Computed values

crystal, space group, system, experiment, theory, remark, atomic volume [Å^3/atom]
W2Ni, Cmmm, -, -, DFT (PBEsol), -, 13.9
Mg2PbSnSe4, Pmm2, -, -, r2SCAN meta-GGA, -, 24.8
Sc2ZrPdCu2Al3, Amm2, -, -, r2SCAN+SOC, doubtful: it relaxed to a cell whose proportions differ from the given one's by over 8%, 17.0
Ca2PF, Pmmn, -, -, r2SCAN meta-GGA, -, 21.2
HfPdCu, P4/nmm, -, -, HSE06 hybrid DFT, -, 16.2
GaGeAs, R-3m, -, -, MACE-MPA-0 (machine-learned potential), -, 23.9
Zn4Br7Cl, Fmm2, -, -, r2SCAN+D3(BJ), -, 27.8
CdInGaSe2Te2, C2, at a pressure of 4 GPa, -, DFT-LDA, -, 26.4
CdPbSb2, I-42d, -, -, r2SCAN meta-GGA, -, 36.6
BaCa2Br6, P-31m, -1.2% uniaxial strain along [0001], -, PET-OMat-S (machine-learned potential), -, 38.0
Ti2N2S, P-3m1, -, -, r2SCAN meta-GGA, -, 12.1
WO3, P21/c, -, WO3 (P4/nmm): volume 13.83 Å³/atom (diffraction), HSE06 hybrid DFT, doubtful, 13.8
CsLiTeCl6, P312, at a pressure of 6 GPa, -, r2SCAN meta-GGA, -, 25.6
sodium azide, P4/mmm, -, -, DFT-LDA, -, 12.4
In2HgTe2, P21/m, -, -, r2SCAN meta-GGA, -, 31.1
α-titanium, -, -, volume 17.66 Å³/atom (diffraction), EAM (force field), -, 17.9
SrBeSbH, P3m1, -, -, PET-OMAD-S (machine-learned potential), -, 18.4
BeZnS2, P-4m2, [001] axis strained uniaxially by -1.5%, -, optB88-vdW, -, 17.0
Ba3SrCu4Sb4, C2/m, -, -, HISS, -, 28.6
MgGaAlSeSTe2, P1, -, -, MACE-MPA-0 (machine-learned potential), -, 29.0
Rb2Ag2SeTe, P-6m2, -2% biaxial strain in the (10-10) plane, -, r2SCAN meta-GGA, -, 31.3
MgCd4TeS4, Imm2, -, -, BEEF-vdW, -, 27.9
CdHg2MgS4, Cm, -, -, r2SCAN meta-GGA, -, 25.0
Ta3W2, R-3m, -, -, r2SCAN+SOC, -, 17.1